Simulation summary

With RPBE, we obtain for Ga2AsSb (R3m) a near-Fermi-level density of states (DOS, window half-width ≈ 0.2 eV) of 0.025 states/eV per atom.
With r²SCAN, we obtain for Pb5Ge11 (P3m1) (+1% biaxial strain in the (0001) plane) (remark: doubtful: the k-mesh, or the interpolation on it, may be too coarse) a near-Fermi-level density of states (DOS, window half-width ≈ 0.4 eV) of 0.164 states/eV per atom.
With RPBE, we obtain for CNTiV (R3m) (+1% uniaxial deformation along [1$\bar{1}$00]) a near-Fermi-level density of states (DOS, window half-width ≈ 0.2 eV) of 0.419 states/eV per atom and an average band velocity magnitude at E$_{F}$ of 4.336 10⁵ m/s.
Calculations on CdCe$_{2}$PbPt$_{2}$ (Cm) (+4.5% biaxial (001) strain at constant perpendicular cell length) with GGA-PBE (remark: doubtful) yield a strain energy per atom of 36.92 meV/atom.
Calculations on AlC$_{2}$SiTi$_{4}$ (Pm) (at 10 GPa) with GGA-PBEsol yield a maximum first-shell C–neighbour separation r$_{max}$ of 2.066 Å and a relative volume change of -5.548 %.
With rVV10, we obtain for AsSc$_{3}$SeTe$_{5}$ (Cm) a calculated band gap of 0.0 eV.
With PBE+U, we obtain for O$_{16}$Sr$_{4}$V$_{6}$W (I$\bar{4}$3m) a formation energy from the elements of -2.6 eV per atom.
Experimentally, unstrained Te (hexagonal, P3121) has a band gap of 0.33 eV. With vdW-DF2, we obtain for t-tellurium (-0.75% (0001) biaxial strain) (remark: doubtful: it relaxed to a cell whose proportions differ from the given one's by over 8%) a calculated band gap of 0.2 eV.
With TASK, we obtain for spinel ZnCr2S4 (Fd-3m) (spins alternating (001) planes) a calculated band gap of 1.5 eV.
With GGA-PBEsol, we obtain for NbP$_{2}$Ta (Imm2) (+0.5% uniaxial deformation along [100]) an atomic volume of 16 Å³/atom.
Calculations on InNbO$_{6}$Pb$_{2}$ (P4/mmm) with mBJ yield a directional harmonic mean hole mass ⟨1/m$_{h}$*⟩⁻¹ of 0.746 m_e.
Experiment gives Co5Y (P6/mmm) a volume of 14.06 Å³/atom (diffraction). With GGA-PBEsol, we obtain for CaCu5-type Co$_{5}$Y an atomic volume of 13 Å³/atom.
Calculations on a sheet of ZrS2 (-1.5% uniaxial strain along a shortest lattice vector) with GGA-PBE yield an average nearest-neighbour interatomic distance of 2.565 Å, an out-of-plane distance between the outermost atoms of 2.920 Å, a shortest Zr nearest-neighbour distance of 2.565 Å, a maximum first-shell Zr–neighbour separation r$_{max}$ of 2.578 Å and an in-plane transverse strain of 0.287 %.
As measured, unstrained Si3N4 (γ, spinel, Fd-3m) has a band gap of 5.05 eV. With HSE06@PBE, we obtain for beta-trisilicon tetranitride (-2% (10$\bar{1}$0) biaxial strain) a calculated E$_{g}$^dir of 6.308 eV.
With GGA-PBEsol, we obtain for AlGaInSb$_{3}$ (P3m1) a lowest ω$_{opt}$(Γ) (< 0 if imaginary) of 33.39 cm⁻¹.
With PBE+D3(BJ), we obtain for Cd$_{4}$Hg$_{2}$SSe$_{5}$ (P3m1) (+0.8% (11$\bar{2}$0) biaxial strain) a strain energy per atom of 0.539 meV/atom and an average in-plane stress (tensile positive) of 0.482 GPa.
Calculations on C$_{2}$Hf$_{3}$N$_{2}$Zr (Pm) with revTPSS yield a calculated band gap of 0.0 eV.
With GFN1-xTB (tight binding), we obtain for Mo2SSe3 (P-6m2) (-1% biaxial strain in the (0001) plane) (remark: doubtful: it relaxed to a cell whose proportions differ from the given one's by over 8%) a directional harmonic mean hole mass ⟨1/m$_{h}$*⟩⁻¹ of 1.530 m_e, a strain energy per atom of 1.886 meV/atom and an average in-plane stress (tensile positive) of -1.619 GPa.
With optB88-vdW, we obtain for PbBi5 (P-62m) (at 6 GPa) an atomic volume of 30 Å³/atom.
In experiments on BP (F-43m), the Poisson's ratio is 0.19. Calculations on boron monophosphide (P$\bar{6}$m2) with rev-vdW-DF2 yield an elastic constant C$_{33}$ of 27.41 GPa, an elastic constant C$_{44}$ of 6.19 GPa and a Poisson's ratio (Voigt–Reuss–Hill average) of 0.231.
With rev-vdW-DF2, we obtain for AlCuSb$_{4}$Te$_{8}$ (C2/m) (+1% uniaxial deformation along [010]) a length of lattice vector a of 26.74 Å, a b of 4.282 Å, a unit cell dimension c of 7.294 Å, a crystal density of 6.383 g/cc, an average nearest-neighbour interatomic distance of 2.900 Å and a shortest Sb nearest-neighbour distance of 2.916 Å.
Calculations on C14 Laves phase Fe$_{2}$Ti (P6$_{3}$/mmc) (-2.4% (0001) biaxial strain) with WC yield a magnetic moment per atom of 0.3 μB/atom.
With SevenNet-0+D3(BJ) (machine-learned potential), we obtain for BiCs$_{4}$F$_{12}$Ta (P$\bar{3}$m1) (-1% uniaxial deformation along [1$\bar{1}$00]) an atomic volume of 22 Å³/atom.
With LAK, we obtain for CuBiO2 (Immm) (-2.25% biaxial strain in the (010) plane) an electron band mass of 0.41 m_e.